Zn3Al2Ge3N8 in No. 35 was studied in PET-OMAD-S (machine-learned potential), where its cell volume per atom equals 11.3 Å3/atom.
monoclinic WO3 in No. 14 (uniaxial [100] strain of -2.4%) was studied in PET-OMAD-S (machine-learned potential), where its cell volume per atom equals 13.6 Å3/atom. In the lab, unstrained WO3 (P21/c) shows a volume of 13.24 Å³/atom (diffraction).